Computed values

[r²SCAN+rVV10] lead sulfide (I4/mmm, tetragonal): volume = 26.3 Å3/atom [experiment: PbS (Fm-3m): volume = 25.98 Å³/atom (200 K, diffraction)]